Simulation summary

DFT-PBE run on cubic TiC, at 5 GPa finished: D(E) averaged from about 0.2 eV below to about 0.2 eV above E_F = 0.146 states/eV per atom
DFT (LDA) run on Ti2Co3Si4 in P-3m1, No. 164 finished: D(E) averaged from about 0.2 eV below to about 0.2 eV above E_F = 0.704 states/eV per atom
DFT (LDA) run on ZnNiSSe in Cm, No. 8 finished: magnetic moment = 0.00 μ_B/atom
DFT-PBE run on wurtzite SnC in P63mc finished: formation energy = 0.74 eV atom⁻¹
r²SCAN0 run on anatase TiO2 finished: computed direct gap E_g,dir = 5.066 eV [lab value: smallest direct gap = 3.5 eV (anatase)]
PET-OMat-S (machine-learned potential) run on Ti2PdMnO6 in R3, No. 146 finished: VRH shear modulus G = 59.90 GPa, modulus of elasticity (Hill average) = 159.7 GPa, C11 = 266.8 GPa, C12 = 139.3 GPa, C13 = 106.4 GPa, C33 = 216.6 GPa
DFT-PBE run on AlGa2PAs2 in P3m1, No. 156 finished: C13 = 31.21 GPa, C33 = 141.1 GPa, C44 = 38.20 GPa
revPBE run on MgSiO3 in R3c, No. 161, -2.4% uniaxial strain along [1-100] finished: V/N = 8.7 Å³/atom [lab value: unstrained MgSiO3 (Pbca): volume = 10.42 Å³/atom (diffraction)]
DFT-PBE run on TiSrO3 in P63/mmc, No. 194, +1.2% biaxial strain in the (0001) plane finished: average electron effective mass = 0.63 m₀ [lab value: TiSrO3 (phase not stated): electron mass = 5 m_e (1.4e+20 carriers per cm³, 0.3 to 4 K, density-of-states, all ellipsoids, n-type, electronic heat capacity)]
DFT-PBEsol run on SnIn in C2/m finished: a = 5.780 angstrom, cell length b = 3.338 angstrom, c = 5.683 angstrom, theoretical density = 7.518 g/cm^3, average nearest-neighbor distance = 3.295 angstrom
PW91 run on ZnCd2S3 in I-4m2, No. 119 finished: incompressibility = 61 GPa
PET-OMAD-S (machine-learned potential) run on rhombohedral CsGeBr3 finished: V/N = 33.5 Å³/atom